lonsdaleite (C) (space group P63/mmc), +2% biaxial strain in the (0001) plane by rSCAN -> volume 6 Å³ per atom [lab value: unstrained C (P63/mmc): volume 5.56 Å³/atom (diffraction)]
PtIrReV (space group Pmm2), -4.5% biaxial strain parallel to (001), zero out-of-plane strain by DFT-PBE -> density of states within about 0.2 eV of the Fermi level 0.537 states/eV per atom, mean Fermi velocity 4.679 10⁵ m/s, energy relative to the unstrained cell 162.2 meV/atom, mean in-plane stress, positive in tension -44.87 GPa
Pt₃HfSe₈ (space group C2/m) by PBE+D3(BJ) -> shear modulus (Hill average) 21.70 GPa, Young's modulus (Hill average) 55.10 GPa, Poisson's ratio (Hill average) 0.269
L10 iron palladium (space group P4/mmm), non-spin-polarized by DFT-PBEsol -> density of states within about 0.4 eV of the Fermi level 2.193 states/eV per atom, energy relative to the ferromagnetic start 721.2 meV per Fe atom
ZnAgZrC₂ (space group I4̄m2) by DFT-r2SCAN -> density of states within about 0.2 eV of the Fermi level 0.406 states/eV per atom, elastic constant C11 136.1 GPa, elastic constant C12 108.4 GPa, elastic constant C13 59.44 GPa, elastic constant C33 158.6 GPa, elastic constant C44 -1.40 GPa
Pt3Al (space group Pm-3m) by DFT-PBE -> density of states within about 0.2 eV of the Fermi level 0.700 states/eV per atom, mean Fermi velocity 3.747 10⁵ m/s, shear modulus (Hill average) 93.07 GPa, Young's modulus (Hill average) 245.5 GPa, elastic constant C11 318.9 GPa, elastic constant C12 179.1 GPa
sodium orthothioborate (space group C2/c) by HSE06@PBE -> computed band gap 3.7 eV
Pd₂AuAgLi₂O₄ (space group Pmm2) by DFT-PBE (remark: doubtful: the gap is so narrow that the bands may be inverted) -> mean electron mass 0.77 electron masses
VTiC₂ (space group R3̄m), in the unit cell of TiTaC₂ by DFT-PBEsol -> density of states within about 0.2 eV of the Fermi level 0.480 states/eV per atom, mean Fermi velocity 3.688 10⁵ m/s, Drude plasma energy (mean over directions) 4.307 eV, Drude plasma energy (in the basal plane) 4.224 eV, Drude plasma energy (along c) 4.468 eV, resistivity times mean free path, ρλ (mean over directions) 11.25 10⁻¹⁶ Ω m²
TiSnTe4 (space group P2/m) by DFT-PBE (remark: doubtful: it includes the strain energy of another functional's geometry) -> energy of formation -0.4 eV per atom
Ge₅STe₄ (space group Cm), +2.4% biaxial strain parallel to (001), zero out-of-plane strain by GW (G0W0@PBE) -> computed smallest direct gap 0.967 eV
Al₉CdMnMo (space group P6̄m2) by DFT-PBEsol -> net moment 0.1 μB per atom